DFT results

In the lab, CsH (Fm-3m) shows a band gap of 4.4 eV (at zero pressure). When B1 caesium hydride is calculated with LDA, the theoretical bandgap is 1.9 eV.
When CuFeHf₂O₆ (R3) is calculated with HSE06, the theoretical bandgap is 1.4 eV.
Measurements on GaTe0.5Se0.5 (alloy, monoclinic, C2/m) find a band gap of 1.8 eV (nanostructure, photoluminescence). We ran LDA (VWN) on Ga2TeSe (R3m) and found that its theoretical bandgap is 0.2 eV.
Experimentally, unstrained SiC (8-layer polytype, P63mc) has a band gap of 2.8 eV (optical). When SiC (carborundum) (R-3m) (-0.8% uniaxial strain along [11-20]) is calculated with PBE, the theoretical bandgap is 0.3 eV.
When LiMoPO₅ (Pnma) (-0.5% biaxial strain in the (100) plane) is calculated with LDA, the theoretical bandgap is 0.0 eV.
We ran GW (G0W0 from PBE) on Al₃As₂Sb (Imm2) (+2.4% uniaxial strain along [100]) and found that its theoretical bandgap is 1.7 eV.
We ran PBEsol0 on tetragonal lead titanium oxide (P4mm) and found that its theoretical bandgap is 3.9 eV.
In the lab, BN (phase not stated) shows a band gap of 5.9 eV (298 K). We ran non-SCC DFTB+LJ (tight binding) on w-boron nitride (P6₃mc) and found that its theoretical bandgap is 9.4 eV.
When Na₂TiO₃ (C2/c) (+1% uniaxial strain along [001]) is calculated with LDA, the theoretical bandgap is 3.3 eV.
When Ce₃HfO₈ (P4/mmm) is calculated with r²SCAN, the theoretical bandgap is 2.1 eV.
When ScAlN2 (I41/amd) is calculated with r²SCAN, the theoretical bandgap is 1.4 eV.
As measured, SiO2 (phase not stated) has a band gap of 8.8 eV (approximate value). When orthorhombic tridymite (SiO2) (C2221) is calculated with HSE06@PBE, the theoretical bandgap is 7.3 eV.
We ran GW (G0W0 from PBE) on TiGe (F-43m) (remark: doubtful: the step to a band edge, which was taken from another method's bands, may not hold here) and found that its theoretical bandgap is 0.4 eV.
We ran PBE on Rb₂CdHfTe₄ (P-6m2) and found that its theoretical bandgap is 0.0 eV.
We ran HSE06 on MoSeTe (Imm2) (Imm2 order with 65% unlike pairs) and found that its theoretical bandgap is 1.2 eV.
We ran RPBE on InGaAlN₃ (P2₁) and found that its theoretical bandgap is 1.8 eV.
Experiment gives unstrained HgS (hexagonal, P3121) a band gap of 2.0 eV (300 K). We ran PBEsol on HgS (P63mc) (-1.5% biaxial strain in the (10-10) plane) and found that its theoretical bandgap is 0.0 eV.
We ran rVV10 on Pd2Ni2SiGe3 (Pm) (+3% biaxial strain in the (001) plane) and found that its theoretical bandgap is 0.0 eV.
Experimentally, unstrained Sr2SnO4 (Cmce) has an optical gap of 4.6 eV (roughly, at an unstated temperature, by optical absorption). When Ruddlesden-Popper distrontium stannate (I4/mmm) (-0.75% biaxial strain in the (001) plane) is calculated with HSE06@PBE, the theoretical bandgap is 4.2 eV.
When BaAl₂HfO₆ (P4/mmm) (at 20 GPa) is calculated with HSE06@PBE, the theoretical bandgap is 3.9 eV.
When In4Sb3P (P-43m) (+0.75% uniaxial strain along [110]) is calculated with B3LYP+D3(BJ)-ATM, the theoretical bandgap is 0.7 eV.
When Fe₃PtB₄ (Pm) is calculated with BLYP, the theoretical bandgap is 0.0 eV.
When Ta2O5 (phase not stated) at ambient pressure is measured, the band gap is 4.0 eV (approximate). When Ta₂O₅ (tantalum(V) oxide) (I4/mmm) (at 2 GPa) is calculated with r²SCAN, the theoretical bandgap is 2.2 eV.
When InGaAl₄As₆ (C222) (+1.2% biaxial strain in the (001) plane) is calculated with HSE06@PBE, the theoretical bandgap is 1.8 eV.